DFT results

HSE06@PBE gives BaCd2P2 (space group P-3m1) ((11-20) plane strained biaxially by -1.5%) a computed direct band gap of 1.437 eV. In the lab, unstrained BaCd2P2 (P-3m1) shows a band gap of 1.46 eV (powder, photoluminescence).
HSE06 hybrid DFT gives Ba3Mo2O9 (space group R-3m) a computed direct band gap of 3.458 eV, a G_Hill of 53.35 GPa, a Hill Young's modulus EH of 135.1 GPa, a c11 of 203.4 GPa, a c12 of 64.66 GPa and a c13 of 48.43 GPa.
HSE06 hybrid DFT gives Cd2ZnSSe2 (space group Cmc21) (+1.2% uniaxial strain along [100]) a computed direct band gap of 2.007 eV, an E_strained − E_unstrained of 0.569 meV per atom and a longitudinal stress in uniaxial tension (+) or compression (−) of 0.674 GPa.
revPBE0 predicts that C2H9N4O4P (space group Cc) (P = 2 GPa) has a computed direct band gap of 7.319 eV.
RS-DDH gives AgScF4 (space group P4/mmm) a computed direct band gap of 6.226 eV and a median photon energy hν for optical transitions of 13.38 eV.
HSE06 hybrid DFT gives NaBaCoH6 (space group F-43m) a computed direct band gap of 4.429 eV.
DD-r²SCANH predicts that boron nitride (space group P-6m2) (+3% strain along [1-100], no Poisson relaxation) has a computed direct band gap of 6.714 eV. In experiments on BN (hexagonal (h-BN), P63/mmc), the smallest direct gap is 6.4 eV (film, 300 K, photocurrent spectroscopy).
GLLB-SC gives Sr4Li3AgTe4F4 (space group I-42m) (uniaxial strain ε = -3% along [110]) a computed direct band gap of 3.787 eV.
BLYP predicts that BeCd4S5 (space group I-4) ((001) plane strained biaxially by +2.25%) has a computed direct band gap of 1.448 eV.
HSE06 hybrid DFT gives Ca4SnTe5 (space group I4/mmm) (P = 6 GPa) a computed direct band gap of 0.723 eV.
DD-r²SCANH predicts that CH7N7O4 (space group Pc) has a computed direct band gap of 6.199 eV.
r2SCAN meta-GGA predicts that barium titanate (space group I4/m) has a computed direct band gap of 2.991 eV. When BaTiO3 (P4mm) is measured, the smallest direct gap is 3.05 eV (298 K, optical absorption).
HSE06 hybrid DFT predicts that SiSn (space group P4_122) ([100], [001] shear strain component = +5.4%) has a computed direct band gap of 0.215 eV, an E_strained − E_unstrained of 13.07 meV per atom and a shear component of the stress tensor of 3.000 GPa.
HSE06 hybrid DFT predicts that Mg4Ta2O9 (space group P321) has a computed direct band gap of 2.494 eV.
r²SCAN-L predicts that SrCu2O2 (space group I4_1/amd) (uniaxial strain ε = +0.75% along [110]) has a computed direct band gap of 2.009 eV. When unstrained SrCu2O2 (tetragonal, I41/amd) is measured, the optical gap is 3.3 eV (direct, approximate).
HSE06 hybrid DFT gives Ti2N2S (space group Cmc2_1) (uniaxial strain ε = -1% along [001]) a computed direct band gap of 2.240 eV.